Simulation summary

* orthorhombic rhodium copper fluoride RhCuF8 (100) surface in No. 44, film thickness 6.2 Å: DFT (LDA) surface energy per unit area 0.98 J/m²
* Sc3AlN4 in C2/m, (010) surface, 4.6 Å film: DFT-PBEsol valence band maximum below the vacuum level 3.63 eV
* triclinic Si6C4SnGe in No. 1: MACE-MPA-0 (machine-learned potential) atomic volume 14.0 Å³/atom
* Li4CaMgSi2 in R3m: DFT-PBE density of states N(E) averaged over approximately EF ± 0.4 eV 0.182 states/eV per atom
* NaYS2 in R-3m, (11-20) surface, 6.0 Å film: HSE06@PBE conduction band minimum below the vacuum level 2.30 eV
* orthorhombic Cs2Pb2ICl3Br2 in No. 69: DFT-PBEsol D_calc 4.544 g/cm^3, mean nearest-neighbour distance 3.119 Å, lattice parameter a 11.20 Å, b lattice parameter 11.78 Å, length of lattice vector c 11.90 Å, mean Cl–neighbor distance (2 nearest neighbors) 2.810 Å
* cubic manganese sulfide MnS in No. 225: DFT (LDA) density of states N(E) averaged over approximately EF ± 0.2 eV 0.779 states/eV per atom, avg. Fermi velocity vF 5.649 10⁵ m/s, spin polarisation of the electronic states near the Fermi level -28.41 %, maximum local spin moment 3.183 μB [experiment: MnS (α, Fm-3m): ordered moment 5 μB (for Mn, low temperature, neutron diffraction)]
* 1T-PtSe2 in P-3m1, sheet, 1 layer: optB88-vdW energy of cleavage 0.42 J/m²
* tetragonal lanthanum tantalum oxide LaTaO4 in No. 119: HSE06@PBE theoretical Eg^dir 4.841 eV
* monoclinic silver indium iodide AgInI4 in No. 10, isolated sheet, 1L: DFT-r2SCAN valence band maximum below the vacuum level 5.81 eV
* orthorhombic Ti2N2FBr in No. 25: SevenNet-0+D3(BJ) (machine-learned potential) atomic volume 14.6 Å³/atom
* rhombohedral CdZn4S3Te2 (11-20) surface in No. 160, film thickness 4.1 Å: DFT-PBE mean nearest-neighbour distance 2.359 Å, slab thickness d between the centres of the outermost atoms 2.925 Å, minimum interatomic distance 2.263 Å
* trigonal indium aluminum nitride In5AlN6 in No. 156, neutral Al antisite on the In site (Al_In) (site 2 of 5), 36-atom supercell, referenced to the pure elements: PW91 (remark: doubtful: it includes the strain energy of another functional's geometry) formation energy E_f -2.99 eV
* Co3Ni3Sn4Te3S in Cm: SevenNet-l3i5 (machine-learned potential) Voigt–Reuss–Hill shear modulus 23.47 GPa, Young's modulus E in the Hill approximation 61.36 GPa, highest zone-center phonon frequency of the computed cell 371.4 cm⁻¹
* GaAl5As6 in Pmm2, S substituting for As (site 3 of 4), 1 in 24: DFT-PBEsol (remark: doubtful) substitution energy 0.02 eV
* Janus SnSSe in No. 156, isolated sheet, layer count 3: PBE+D3(BJ) (remark: doubtful) valence band maximum below the vacuum level 5.65 eV
* rocksalt ScN (110) surface in No. 225, film thickness 6.4 Å: DFT-PBE conduction band minimum below the vacuum level 2.52 eV
* orthorhombic In2GaPAs2 (010) surface in No. 44, film thickness 8.3 Å: DFT-PBEsol valence band maximum below the vacuum level 4.90 eV
* orthorhombic ruthenium cobalt nickel silicide RuCoNiSi6 in No. 44: DFT-r2SCAN density of states N(E) averaged over approximately EF ± 0.2 eV 0.326 states/eV per atom
* monoclinic Ag2Ni2Cd3Sn3 intermetallic in No. 6: AM05 (remark: doubtful: it includes the strain energy of another functional's geometry) formation enthalpy -0.03 eV per atom
* Bi2O2Se in I4/mmm, (101) surface, 7.4 Å film: DFT-PBEsol mean nearest-neighbour distance 2.320 Å, slab thickness d between the centres of the outermost atoms 5.803 Å, minimum interatomic distance 2.160 Å
* rhombohedral Bi (11-20) surface, film thickness 11.5 Å: DFT-r2SCAN (remark: doubtful: it includes the strain energy of another functional's geometry) surface energy per unit area 0.41 J/m² [experiment: Bi (phase not stated): mean surface energy 0.501 J/m² (509 to 518 K)]
* hexagonal ordered Cd0.5Zn0.5 in No. 187: PW91 density of states N(E) averaged over approximately EF ± 0.2 eV 0.316 states/eV per atom, avg. Fermi velocity vF 11.97 10⁵ m/s
* monoclinic iridium platinum silicide IrPtSi2 in No. 11, neutral Si antisite on the Ir site (Si_Ir), 32-atom simulation cell: DFT-PBE density of states N(E) averaged over approximately EF ± 0.4 eV 0.188 states/eV per atom
* In4AsPN2 in P-42m: DFT-PBEsol atomic volume 20.6 Å³/atom
* TiSi4C5 in R3m, neutral C vacancy (site 5 of 5), 40-atom cell, from the pure elements: rev-vdW-DF2 (remark: doubtful: it includes the strain energy of another functional's geometry) formation energy E_f 3.56 eV
* RuO2, (100) film, about 9 Å thick, with S for the outermost O: DFT (LDA) work function Φ 5.65 eV
* hexagonal tungsten sulfide WS2 in No. 194, isolated sheet, layer count 5: HSE06@PBE conduction band minimum below the vacuum level 3.77 eV [experiment: WS2 (R3m): electron affinity 3.62 eV (film, 1 layer, inverse photoemission with UPS)]
* monoclinic In3Ga3Sb2As4 (010) surface in No. 8, film thickness 19.2 Å: DFT-r2SCAN surface energy per unit area 0.58 J/m²
* η2-AlCu (100) surface, film thickness 11.0 Å: DFT-PBE work function Φ 4.09 eV
* ScTaFe2 in Fm-3m: DFT-PBEsol (remark: doubtful) density of states N(E) averaged over approximately EF ± 0.2 eV 0.296 states/eV per atom, avg. Fermi velocity vF 2.527 10⁵ m/s
* Co, film, in (0001) orientation,, around 10 angstroms thick, outermost cobalt swapped out for iridium: DFT-PBE work function Φ 5.39 eV